Simulation summary

Compound & Space group & System & Functional & Remark & Result & observed \\
\hline
Fe2In3 & P-3m1 & -1% biaxial strain in the (0001) plane & AM05 & - & net magnetic moment μ 0.83 μB per atom & - \\
Ag2InAsS4 & Ama2, orthorhombic & - & PET-MAD-S 1.6 (machine-learned potential) & - & atomic volume 24.4 Å^3/atom & - \\
thortveitite-type Mg2As2O7 & - & +2% uniaxial strain parallel to [010] & HSE06 & - & calculated E_gap 5.34 eV & - \\
C10H8Br2F2N2Pt & P-1, triclinic & P = 0.5 GPa & HSEsol & - & calculated minimum vertical band gap 3.403 eV & - \\
Sc6WO12 & R-3, rhombohedral & -1.2% isotropic strain within the (0001) plane & PBEsol & doubtful & average electron effective mass 3.51 m0 & - \\
Sr6LiMgIn4 & C2/m & - & r2SCAN & - & shortest In nearest-neighbour distance 3.457 Å; maximum first-shell bond length around indium 3.570 Å & - \\
Cu2MnGa & Fm-3m & - & WC & - & density of states N(E) averaged over approximately EF ± 0.2 eV 0.332 states/eV per atom; average vF 7.469 10⁵ m/s; spin polarization around the Fermi energy 1.49 %; maximum local spin moment 3.337 Bohr magnetons & - \\
MnGeO3 & R32, rhombohedral & - & rigid-ion Morse (force field) & not the ground state & atomic volume 10.4 Å^3/atom & MnGeO3 (Pbca): volume = 12.20 Å³/atom (diffraction) \\
Ru2Ir9Co & P4/mmm, tetragonal & +0.5% isotropic strain within the (100) plane & PBEsol & doubtful & net magnetic moment μ 0.06 μB per atom & - \\
InFeIr2 & Fm-3m, cubic & - & PBEsol+DMFT & - & largest lasting magnetic moment of any d shell in the paramagnetic regime 2.967 Bohr magnetons; largest instantaneous d-shell magnetic moment 3.093 Bohr magnetons & - \\
Pd6AuCu & P4/mmm, tetragonal & - & PET-MAD-S 1.6 (machine-learned potential) & - & Voigt–Reuss–Hill shear modulus 43.27 GPa; aggregate Young's modulus Y (VRH) 119.1 GPa; C11 193.7 GPa; C12 143.5 GPa; C13 144.0 GPa; C33 197.6 GPa & - \\
TiMn2S6 & C2/m & at 4 GPa & LDA & - & net magnetic moment μ 0.55 μB per atom & - \\
C4H4N8 & P21/c & - & r²SCAN+D3(BJ) & - & length of lattice vector a 7.417 Å; lattice constant b 5.254 Å; cell length c 9.263 Å; mass density 1.678 g/cm^3; mean nearest-neighbour distance 1.186 Å; conventional-cell β 115.8 deg & a = 7.488, b = 5.266 Å (single crystal, 93 K, single-crystal X-ray diffraction, on the paper's own axes) \\
Hf3Mn2Ag & P4/mmm, tetragonal & P = 15 GPa & r2SCAN & - & volumetric change -8.175 % & - \\
CdZn3S3Se & P3m1, trigonal & - & LDA & - & average electron effective mass 0.13 m0 & - \\
Be2SnSiP4 & I-4, tetragonal & - & PBEsol & - & average electron effective mass 0.32 m0 & - \\
La2Cu2AlInGa4 & Pmm2, orthorhombic & - & HSE06 & - & lowest ω_opt(Γ) (< 0 if imaginary) 65.27 cm^-1 & - \\
PdCu2Si & Amm2 & - & PET-OMat-S (machine-learned potential) & - & enthalpy of formation -0.21 eV/atom & - \\
Ge3SSe2Te3 & P3m1, trigonal & - & HSE06 & - & density of states N(E) averaged over approximately EF ± 0.2 eV 0.447 states/eV per atom & - \\
Mo2TiSe6 & P-31m & on the lattice of Zr2TiSe6 & SCAN+rVV10 & - & net magnetic moment μ 0.44 μB per atom & - \\
Y2Sc2O & P4/mmm, tetragonal & P = 8 GPa & PBEsol & - & density of states N(E) averaged over approximately EF ± 0.2 eV 0.961 states/eV per atom & - \\
V3Rh2Pt & P4/mmm & - & HSE06 & - & enthalpy of formation -0.53 eV/atom & - \\
ordered Ge0.25Si0.75O2 & P2/m, monoclinic & - & GLLB-SC & - & average electron effective mass 0.52 m0 & - \\
TaMo2 & Fd-3m, cubic & - & r2SCAN & - & Voigt-Reuss-Hill Poisson ratio ν_VRH 0.392; isotropic aggregate VP 5.161 km/s; transverse acoustic velocity vT in polycrystalline form 2.178 km/s; Debye temperature (elastic) 285.1 K & - \\
Au2WS4 & I-42m, tetragonal & - & LDA & - & calculated E_gap 0.60 eV & - \\
Cu2CaGeSe4 & I-42m, tetragonal & - & r2SCAN & - & atomic volume 24.0 Å^3/atom & - \\
FrLiHgTe2 & I-4m2 & - & PBEsol & - & enthalpy of formation -0.76 eV/atom & - \\
La2FeGaC & P4/mmm, tetragonal & - & vdW-DF2 & - & atomic volume 23.0 Å^3/atom & - \\
tetragonal CaTiO3 perovskite & - & +1.5% uniaxial strain parallel to [110] & MACE-MPA-0 (machine-learned potential) & - & E(ε) − E(0) 1.976 meV per atom; σ_uniaxial (tensile > 0) 3.619 GPa & - \\
Sr3Ag2Zn2P4 & P-3m1 & - & HSE06 & - & density of states N(E) averaged over approximately EF ± 0.4 eV 0.024 states/eV per atom & - \\
Cs2ZnSi & Cmcm, orthorhombic & - & PBEsol+D3(BJ) & - & average electron effective mass 0.47 m0 & - \\
NiPd3 & Cmmm, orthorhombic & keeping the PtPd3 lattice & PET-OMat-S (machine-learned potential) & - & bulk modulus B0 119 GPa & - \\